{"compound": "Co(OH)₃", "space_group": "#8", "method": "r²SCAN+U+rVV10", "mean atomic volume [Å³ per atom]": 7.1}
{"compound": "Sr₅PtPb₂ intermetallic", "space_group": "#69", "method": "r2SCAN", "mean atomic volume [Å³ per atom]": 36.0}
{"compound": "cobalt palladium sulfide (Co₂PdS₃)", "space_group": "#131", "method": "r²SCAN+rVV10", "mean atomic volume [Å³ per atom]": 17.9}
{"compound": "PdBrCl", "space_group": "#2", "method": "optB86b-vdW", "mean atomic volume [Å³ per atom]": 25.2}
{"compound": "barium nickel carbide (BaNiC₂)", "space_group": "#123", "method": "r2SCAN", "mean atomic volume [Å³ per atom]": 21.2}
{"compound": "plutonium nickel germanide (PuNi₂Ge₂)", "space_group": "#139", "method": "r2SCAN", "mean atomic volume [Å³ per atom]": 16.3}
{"compound": "Nb₂VGa intermetallic", "space_group": "#131", "method": "PBE", "mean atomic volume [Å³ per atom]": 16.3}
{"compound": "BaTaO₂F₃", "space_group": "#4", "method": "r²SCAN+rVV10", "mean atomic volume [Å³ per atom]": 14.7}
{"compound": "V2AlB6", "space_group": "C2/m", "method": "PBE", "mean atomic volume [Å³ per atom]": 8.0}
{"compound": "cobalt vanadium oxide (CoVO₃)", "space_group": "#12", "method": "r2SCAN", "mean atomic volume [Å³ per atom]": 10.1}
{"compound": "LuIr₇ intermetallic", "space_group": "#225", "method": "PBE", "mean atomic volume [Å³ per atom]": 15.2}
{"compound": "calcium bromide iodide", "space_group": "#156", "method": "PBE", "mean atomic volume [Å³ per atom]": 42.2}
{"compound": "Ba₂SrTeO₆", "space_group": "#12", "method": "HSEsol", "mean atomic volume [Å³ per atom]": 15.4}
{"compound": "Sr₂MnTeO₆", "space_group": "#225", "method": "HSE06", "mean atomic volume [Å³ per atom]": 13.0}
{"compound": "Mg2NCl", "space_group": "R-3m", "method": "HSE06", "mean atomic volume [Å³ per atom]": 13.9}
{"compound": "sodium cobalt aluminum oxide (NaCo₂Al₃O₉)", "space_group": "#147", "method": "r2SCAN", "mean atomic volume [Å³ per atom]": 9.2}
{"compound": "niobium vanadium phosphide (NbVP)", "space_group": "#62", "method": "PBE", "mean atomic volume [Å³ per atom]": 14.1}
{"compound": "dirubidium chromate", "space_group": "#12", "method": "r2SCAN", "mean atomic volume [Å³ per atom]": 18.7, "experimental value": "Rb2CrO4 (Pnma): volume = 18.45 Å³/atom (293 K, diffraction)"}
{"compound": "LiSrP", "space_group": "P-6m2", "method": "HSE06", "mean atomic volume [Å³ per atom]": 22.3}
{"compound": "barium manganese oxide (BaMnO₂)", "space_group": "#33", "method": "r²SCAN+U", "mean atomic volume [Å³ per atom]": 18.1}
{"compound": "lithium barium fluoride (Li₂BaF₄)", "space_group": "#182", "method": "r2SCAN", "mean atomic volume [Å³ per atom]": 14.4}
{"compound": "titanium molybdenum nitride (TiMo₃N₃)", "space_group": "#221", "method": "r2SCAN", "mean atomic volume [Å³ per atom]": 10.8}
{"compound": "HfGa₄ intermetallic", "space_group": "#63", "method": "PBE", "mean atomic volume [Å³ per atom]": 17.5}
{"compound": "TiFeCo₂ intermetallic", "space_group": "#225", "method": "r2SCAN", "mean atomic volume [Å³ per atom]": 12.3}
{"compound": "Cr7O12", "space_group": "P-1", "method": "r²SCAN+U", "mean atomic volume [Å³ per atom]": 10.0}
{"compound": "lithium europium fluoride (LiEuF₃)", "space_group": "#62", "method": "r²SCAN+rVV10", "mean atomic volume [Å³ per atom]": 11.4}
{"compound": "BaLaCuFeO₅", "space_group": "#99", "method": "r²SCAN+U", "mean atomic volume [Å³ per atom]": 13.6}
{"compound": "Na7BaUP", "space_group": "P4/nmm", "method": "r2SCAN", "mean atomic volume [Å³ per atom]": 37.1}
{"compound": "NaFe₃O₂N₂", "space_group": "#4", "method": "r2SCAN", "mean atomic volume [Å³ per atom]": 12.0}
{"compound": "CsAgAs₂O₆", "space_group": "#1", "method": "r2SCAN", "mean atomic volume [Å³ per atom]": 17.9}
{"compound": "potassium platinum arsenide (KPtAs)", "space_group": "#14", "method": "r2SCAN", "mean atomic volume [Å³ per atom]": 26.0}
{"compound": "chalcopyrite copper thiogallate", "space_group": "#122", "method": "HSEsol", "mean atomic volume [Å³ per atom]": 18.3, "experimental value": "volume = 18.72 Å³/atom (diffraction)"}